First-principles data

L21 Ni₂VGa
functional: r²SCAN+D4
formation energy: -0.3 eV/atom

Heusler Cu₂MnIn
functional: DFT (PBEsol)
lattice constant a: 6.092 Å
experimental value: a = 6.217 Å (diffraction)

GaNb4S8 in F-43m
functional: DFT-LDA
formation energy: -1.1 eV/atom

monoclinic ZnAs₂, on the r2SCAN structure
functional: HSE06 with spin-orbit coupling
computed band gap: 0.9 eV
experimental value: band gap 1.05 eV (a direct gap, at an unstated temperature, from exciton absorption spectra)

barium ruthenium oxide (Ba₄Ru₃O₁₀) in #64
functional: BLYP
volume: 16 Å³/atom

alpha-Al2O3 in R-3c
functional: PBEsol, at 300 K with vibrations, on the crystal relaxed again in that
volume: 9 Å³/atom
experimental value: volume 8.47 Å³/atom (diffraction)

intermetallic Pd₃Pb in #221
functional: r²SCAN0
volume: 17 Å³/atom
experimental value: volume 16.16 Å³/atom (diffraction)

K2NiF4-type Ba₂ZrS₄, on the r2SCAN+rVV10 structure
functional: B3LYP
computed band gap: 1.8 eV

Na₂CdGe₂Se₆ in #9, on the r2SCAN+rVV10 structure
functional: DD-RSH-CAM with spin-orbit coupling
computed band gap: 3.1 eV

yttrium gallium oxide (Y₃Ga₅O₁₂) in #230
functional: LAK
longitudinal speed of sound: 7.21 km/s
transverse speed of sound: 4.05 km/s
Debye temperature: 588 K
experimental value: Debye temperature 585 K (garnet, from elastic constants)

cubic Laves phase LaIr₂, on the r2SCAN structure
functional: RPA
formation energy: -0.7 eV/atom

hexagonal close-packed Y
functional: r2SCAN meta-GGA
isotropic shear modulus: 28.5 GPa
isotropic Young's modulus: 69.5 GPa
isotropic Poisson's ratio: 0.221
elastic constant C11: 82.8 GPa
elastic constant C12: 28.9 GPa
elastic constant C13: 17.0 GPa
experimental value: shear modulus 25.6 GPa (hexagonal), Young's modulus 64.8 GPa (hcp), Poisson's ratio 0.265 (hcp), C11 77.9 GPa (hexagonal, single crystal, 298 K, adiabatic), C12 29.2 GPa (α, single crystal), C13 21 GPa (hcp, single crystal, 350 K)

rock-salt SmS in Fm-3m, 4f electrons in the valence
functional: RPBE
net magnetic moment: 3.0 μB/atom

cesium vanadium oxide (CsVO₃) in #57
functional: BLYP
remark: it relaxed far from the starting structure
lattice constant a: 6.185 Å
lattice constant b: 14.064 Å
lattice constant c: 5.751 Å
experimental value: a = 5.393, b = 12.249, c = 5.786 Å (diffraction, on the paper's own axes)

magnetite (Fe₃O₄)
functional: HSE06+D3
remark: D3 may have made this false
volume: 10 Å³/atom
experimental value: volume 10.51 Å³/atom (14 K, diffraction)

cubic BaF2 in Fm-3m
functional: BLYP
bulk modulus: 51 GPa
experimental value: bulk modulus 58.12 GPa (298 K, ultrasonic pulse superposition)